Calculated properties

Within r2SCAN, Sr2Cu2GaGe3 (space group Amm2) is found to have a volume per atom of 20.7 Å³/atom. Within HSE06+D3, rhombohedral indium monoselenide ((10-10) biaxial strain, ε_∥ = +2.4%, ε_⊥ = 0) is found to have a calculated electronic band gap of 1.17 eV. When unstrained InSe (γ, R3m) is measured, the band gap is 1.29 eV. VCu3 (space group Pmmn) was studied in MACE-MPA-0 (machine-learned potential), where its Θ_D (elastic) equals 365.0 K. orthorhombic TaNi3 (-1% equibiaxial strain in (001)) was studied in PBEsol, where its DOS within ~0.2 eV of E_F equals 0.602 states/eV per atom, its strain energy per atom equals 3.111 meV per atom and its average in-plane stress (σ_xx + σ_yy)/2 (tensile > 0) equals -4.138 GPa. Pd2PtC2 (space group C2) was studied in HSE06, where its formation enthalpy equals 0.81 eV atom⁻¹. Within LDA, C18H12CuS12 (space group P-1) is found to have a calculated electronic band gap of 0.00 eV. Pb4SnS3Se2 (space group I4/mmm) (uniaxially strained by +1% along [110]) was studied in N12, where its volume per atom equals 27.1 Å³/atom. BaOsF6 (space group R-3m) was studied in r2SCAN, where its maximum spin magnetic moment on a single atom equals 1.210 Bohr magnetons. Within r2SCAN, ordered Hf0.25Ti0.75Si (space group Pmmm) (-3% axial strain along [100] at fixed cross-section) (remark: doubtful: the differences between the cells may be largely numerical noise or rounding) is found to have a DOS within ~0.2 eV of E_F of 0.540 states/eV per atom. Within HSE06, Al7As4Sb3 (space group R3) is found to have a calculated electronic band gap of 1.89 eV. Experimentally, Al7As4Sb3 (alloy, F-43m) has a band gap of 1.64 eV (film, photocurrent spectrum). Hf4BP3 (space group Pm-3m) (at 3 gigapascals) was studied in r2SCAN, where its volume per atom equals 16.6 Å³/atom. Within CHGNet 0.3.0 (machine-learned potential), K2NiPbO4 (space group P2/m) is found to have a frequency of the lowest Γ-point optical mode (negative values denote imaginary frequencies) of 79.62 cm^-1.